Calculated properties

ordered ZnGe₀.₅Si₀.₅N₂ [P2₁], P_{Si} defect, in equilibrium with the competing phases the host would decompose into by r²SCAN with HSE06 band edges → formation energy with Fermi level in mid gap -0.09 eV
wurtzite-derived magnesium germanium nitride, Mg interstitial migration, ion charge: 2, path: the easiest by HSE06 on a learned potential's paths → migration barrier 0.71 eV
Pd₃Te₄ [C2/m], (100) slab, Pd-terminated, with Te beneath by DFT (r2SCAN) → tensile surface stress averaged over directions -0.1 N/m
LaNiBi [F4̄3m], (111) slab, Bi-terminated, with Ni beneath, from the bulk band edges by hybrid DFT (HSE06) → ionization potential 4.97 eV
La₄ON₂ [R3̄m] by r²SCAN+rVV10 → layer work function 3.30 eV, layer net moment 0.30 μB per formula unit, layer thickness between outermost nuclei 8.93 Å, layer strain when freed -0.7 %, layer spacing in the crystal 12.69 Å, shortest contact between layers 4.36 Å
Ba₆Ga₂O [P2₁/c], (001) slab, terminated by a half layer of O, with 2 Ba beneath by DFT (r2SCAN) → surface energy 0.43 J/m2
HfTiP [P6̄2m], (112̄0) slab, Ti-terminated, with 2 Hf beneath by DFT (r2SCAN) → work function 4.19 eV
FrAl(NH₂)₄ [P4/n] by r²SCAN+rVV10 → calculated least direct gap 3.77 eV, calculated band gap with spin-orbit coupling 3.70 eV, calculated least direct gap with spin-orbit coupling 3.77 eV
6H-BaFeO₃ [P6₃/mmc] by r²SCAN+U → magnetic moment 0.00 μB/atom [measured: BaFeO3 (cubic perovskite, Pm-3m): saturation moment per atom 0.7 μB (powder, in a saturating field, magnetisation)]
w-aluminum nitride, (Si_{Al} + Si_{Al}) complex by PBE0 (remark: at or just beyond a band edge in HSE06) → transition level above valence band (0/-2) 6.07 eV, transition level below conduction band (0/-2) 0.25 eV
LiGeBO4 [I-4], O vacancy, in the growth that favours it most by r²SCAN with HSE06 band edges (remark: further charges may be stable) → formation energy with Fermi level in mid gap 1.65 eV
magnesium oxide [Fm3̄m], Nᵢ defect by r²SCAN with HSE06 band edges → unpaired electrons (charge +2) 1, unpaired electrons (charge +1) 2, unpaired electrons (charge 0) 1, unpaired electrons (charge -1) 0.00
MgHg2Te3 [Cc], (010) surface, ending in MgHgTe2 over MgHgTe2, from the bulk band edges by r²SCAN+rVV10 → ionization potential 5.42 eV
Li₄InAsO₆ [C2], F_{O} defect, growth environment most conducive to this defect, lattice site 4c (0.22, 0.01, 0.73) by r²SCAN with HSE06 band edges → formation energy with Fermi level in mid gap 0.39 eV
Ag₂CdSiSeS₃ [Cm], neutral Va_{Ag} defect, Ag-rich chemical potentials by DFT (r2SCAN) → unrelaxed formation energy 0.97 eV
bixbyite indium oxide, (Va_{In} + Ga_{In}) complex by hybrid DFT (HSE06) (remark: Ga_In–v_In(+2) can rearrange into a lower defect; the host may rearrange around Ga_In–v_In(+2); v_In(+2) can rearrange into a lower defect; the host may rearrange around v_In(+2)) → binding energy (positive if they attract) (Ga_In(0) + v_In(+2) → Ga_In–v_In(+2)) 0.41 eV
ordered Mg₀.₅Zn₀.₅Se [Pna2₁], Zn_{Mg} defect, at the defect's most favorable μ limit by r²SCAN+rVV10 with HSE06 band edges → formation energy with Fermi level in mid gap 0.02 eV
Zr₃GaC₂ [P6₃/mmc], single antimony impurity atom by DFT (r2SCAN) (remark: it replaces Ga; with a chemical potential of -0.84 eV for the replaced atom) → heat of solution from its element -1.90 eV
NaH [Fm-3m], (210) surface, ending in NaH over NaH by DFT (r2SCAN) → filled surface states above valence top 0.11 eV, tensile surface stress averaged over directions 0.2 N/m
Ba₃BiO [Pm3̄m], (110) slab, terminated by a half layer of Ba, with BaBiO beneath by r²SCAN+rVV10 → tensile surface stress averaged over directions 0.9 N/m
Cu₁.₅Ag₁.₅PS₄ [Pmn2₁], random substitutional alloy by hybrid DFT (HSE06) → calculated band gap 2.33 eV [measured: undoped Ag1.5Cu1.5PS4 (alloy, Pmn21): band gap 2.37 eV (diffuse reflectance)]
magnesium diselenite [Pbcn], Mgᵢ defect by hybrid DFT (HSE06) (remark: further charges may be stable) → transition level above valence band (+2/+1) 2.05 eV, transition level below conduction band (+2/+1) 2.35 eV, transition level above valence band (+1/0) 2.06 eV, transition level below conduction band (+1/0) 2.34 eV
niobium diselenide [P6₃/mmc] by r²SCAN+rVV10 → formation energy -0.99 eV/atom
zinc-blende boron arsenide [F4̄3m], Zn interstitial migration, q=+2 by DFT (r2SCAN) → migration barrier (in all three dimensions) 1.44 eV